Computed values

At the PBE level, the (110) surface of GeSiO4 in C2221 (5.0 Å film) shows an electron affinity of 4.5 eV. According to r2SCAN+SOC, a neutral titanium vacancy defect (Vac_Ti) in WTiCAl in R3m (28-atom cell, from the pure elements) (remark: doubtful: it includes the strain energy of another functional's geometry) has a defect formation energy of 3.0 eV. At the r2SCAN level, a neutral tantalum vacancy defect (Vac_Ta) in NaGeTaO5 in C2/c (32-atom cell) shows a net spin moment of the cell of 5 μB and a largest spin moment on one atom of 0.986 μB. According to RPBE, Ga2AlN3 in P3m1 has a calculated smallest direct gap of 2.182 eV. In experiments on Ga2AlN3 (alloy, P63mc), the band gap is 4.09 eV (film, photoluminescence peak). At the optB88-vdW level, the (100) surface of BaZnOS in Cmcm (7.8 Å film) (remark: doubtful: it includes the strain energy of another functional's geometry) shows a surface energy of 1.1 J/m2. According to LDA, a neutral arsenic vacancy defect (Vac_As) in chalcopyrite BeSiAs2 in I-42d (32-atom cell) has a net spin moment of the cell of 0.923 μB and a largest spin moment on one atom of 0.101 μB. At the PBEsol level, a (100)-oriented PtPb4 surface in P4/nbm (10.0 Å film) shows a work function of 4.0 eV. According to PBEsol, V4Fe4BiAs3 in P-43m (remark: doubtful: the gap is so narrow that the bands may be inverted) has a mean electron mass of 0.56 m_e. According to PET-OMAD-S (machine-learned potential), ordered ScGa0.5Al0.5Se3 in R3 has a shear modulus (Hill average) of 27.23 GPa, a Young's modulus (Hill average) of 72.49 GPa, an elastic constant C11 of 109.5 GPa, an elastic constant C12 of 53.89 GPa, an elastic constant C13 of 52.05 GPa and an elastic constant C33 of 108.8 GPa. According to MACE-MPA-0 (machine-learned potential), ZrB12 in Fm-3m has an energy of formation of -0.2 eV/atom. At the rev-vdW-DF2 level, a (100)-oriented Hf5ZrN6 surface in C2/m (13.5 Å film) shows a work function of 2.6 eV. According to PBE, a neutral tin vacancy defect (Vac_Sn) (2-fold site) in ordered Sn1.5Ge0.5C in I-4m2 (30-atom cell, from the pure elements) (remark: doubtful: it includes the strain energy of another functional's geometry) has a defect formation energy of 0.1 eV. According to PBE, a neutral gallium vacancy defect (Vac_Ga) in ordered Ga0.5Al0.5N in P3m1 (36-atom cell, from the pure elements) has a defect formation energy of 7.2 eV. At the HSE06 level, a neutral tellurium antisite on the selenium site (Te_Se) (site 1 of 2) in Ge6S3Se2Te in P3m1 (36-atom cell) shows a calculated widest gap near the Fermi level of 0.392 eV and a calculated gap between filled and empty levels of 0.392 eV. At the HSE03 level, the (11-20) surface of TiSiC2 in P3m1 (4.9 Å film) shows an ionization energy of 4.5 eV. According to PBE, Sr2NF in R-3m has a calculated band gap of 1.5 eV.